With DFT (r2SCAN), we obtain for KZr2PbO6 (C2/c) an E_form of -2.67 eV atom⁻¹.
Experimentally, MgZn2O3 (alloy, P63mc) has a band gap of 3.99 eV (film, optical transmission). With evGW0@PBEsol, we obtain for MgZn2O3 (P3m1) a computed electronic band gap of 3.25 eV.
With MACE-MPA-0 (machine-learned potential), we obtain for Ba4AsO6 (R-3c) a C44 of 29.22 GPa, a Hill-averaged Poisson ratio of 0.272, a longitudinal sound speed in the polycrystalline material of 4.293 km/s, a polycrystalline shear wave velocity of 2.404 km/s and a θ_D from elastic constants of 301.6 K.
With HSE06@PBE, we obtain for a sheet of BiSbSeTe2 (remark: doubtful) a VBM depth below vacuum of 5.69 eV.
Calculations on GeHfS2Te2 (P-3m1) with r2SCAN+rVV10 yield a DOS within ~0.2 eV of E_F of 0.254 states/eV per atom.
Calculations on Co4PtNiAl2 (Cmmm) with DFT-PBEsol yield a magnetic moment per atom of 0.68 μB per atom.
Calculations on PdGaF6 (C2/m) with DFT-PBEsol (remark: doubtful: it includes the strain energy of another functional's geometry) yield an E_form of -1.81 eV atom⁻¹.
Calculations on Hf3TiBi2As2 (P-3m1) (P-3m1 order with 50% unlike pairs) with hybrid DFT (HSE06) yield a DOS within ~0.4 eV of E_F of 0.275 states/eV per atom.
Calculations on Mn2Se3 (P21/m) with MACE-MPA-0 (machine-learned potential) yield an E_form of -0.49 eV atom⁻¹.
With hybrid DFT (HSE06), we obtain for MgTi3Fe4 (R-3m) (remark: doubtful) a DOS within ~0.2 eV of E_F of 0.322 states/eV per atom, a DOS spin polarization near E_F of 18.52 % and a maximum local spin moment of 2.745 μB.
With PET-MAD-S 1.6 (machine-learned potential), we obtain for Ti4InPbN2 (P-6m2) an E_form of -1.15 eV atom⁻¹.
Calculations on ZrScB4 (P6/mmm) with BEEF-vdW yield an E_form of -0.93 eV atom⁻¹.
With WC, we obtain for Nb15V (Cmmm) (+2.25% shear, axes [001] and [100]) a DOS within ~0.4 eV of E_F of 1.432 states/eV per atom.
Calculations on CeIrAl4Sn2 (P4/mmm) with PET-OMat-S (machine-learned potential) yield a frequency of the lowest Γ-point optical mode (negative values denote imaginary frequencies) of -34.35 cm-1.
With HSE06+D3, we obtain for C6H4BrNO3 (P21/c) (at a pressure of 2 GPa) a computed electronic band gap of 2.21 eV.
With HSE03, we obtain for Hf2CSe MAX phase (under biaxial strain of +2.4% in the (0001) plane) a computed electronic band gap of 0.00 eV.
When SnAu (P63/mmc) is measured, the volume is 22.35 Å³/atom (diffraction). Calculations on SnAu (Pm-3m) with DFT (LDA) yield a V/N of 20.6 Å³ per atom.
With rev-vdW-DF2, we obtain for C6H18BGaO (P21/c) (at a pressure of 2 GPa) a directionally averaged hole effective mass (harmonic mean) of 3.572 m₀.
With PET-OMAD-S (machine-learned potential), we obtain for Pd4Ge (P4/nbm) a V/N of 15.3 Å³ per atom.
Calculations on a two-dimensional structure of B2NP with DFT (LDA) yield a CBM depth below vacuum of 3.93 eV.
With DFT (r2SCAN), we obtain for MgPt2Ni (P4/mmm) (spins alternating (100) planes) (remark: doubtful) a V/N of 14.1 Å³ per atom.
With hybrid DFT (HSE06), we obtain for MoNbAs3 (C2/m) (-2.4% biaxial strain in the (100) plane) a DOS within ~0.2 eV of E_F of 0.361 states/eV per atom.
With SevenNet-0 (machine-learned potential), we obtain for In2Ga2As3Sb (Cm) an E_form of -0.21 eV atom⁻¹.
With PET-OMat-S (machine-learned potential), we obtain for NaLi2AcBi2 (P-3m1) a C44 of 27.05 GPa, a Hill-averaged Poisson ratio of 0.186, a longitudinal sound speed in the polycrystalline material of 3.106 km/s, a polycrystalline shear wave velocity of 1.928 km/s and a θ_D from elastic constants of 209.2 K.
When CB4Cl6O (R3m) at ambient pressure is measured, a = 11.15, c = 7.586 Å (292 K, diffraction). Calculations on CB4Cl6O (R3m) (at a pressure of 1.5 GPa) with HSE06+D3 yield a unit-cell parameter a of 10.69 Å, a unit-cell parameter c of 7.241 Å, a mass density of 1.975 g/cm^3, a nearest-neighbor distance averaged over all atoms of 1.608 Å, a distance from carbon to the closest atom in its first coordination shell of 1.130 Å and a maximum first-shell bond length around carbon of 1.130 Å.
With SG4, we obtain for Pd2Ge (P4/nmm) (under biaxial strain of +2.4% in the (001) plane) a DOS within ~0.2 eV of E_F of 0.207 states/eV per atom, an energy relative to the unstrained structure of 12.74 meV per atom and an average of the two in-plane principal stresses (tension taken as positive) of 5.448 GPa.
Calculations on TaCoNiGa (P42/mmc) with HSE12s (remark: doubtful: it includes the strain energy of another functional's geometry) yield a ΔE relative to the F-43m configuration of -459.0 meV per atom.
Calculations on ScCu4Cd (F-43m) with r2SCAN-L yield a DOS within ~0.2 eV of E_F of 0.496 states/eV per atom.
With rev-vdW-DF2, we obtain for YPd2Tl3 (P6/mmm) a DOS within ~0.2 eV of E_F of 0.500 states/eV per atom.
With DFT (r2SCAN), we obtain for UNi5 (F-43m) (remark: without LO-TO splitting) a top zone-centre optical mode of 407 cm-1.
Calculations on Mo3CAs (Cmcm) (under biaxial strain of +1% in the (001) plane) with hybrid DFT (HSE06) yield a V/N of 13.5 Å³ per atom.
Calculations on Ti2S3Se (Pm) with r2SCAN+D3(BJ) yield a DOS within ~0.2 eV of E_F of 0.108 states/eV per atom.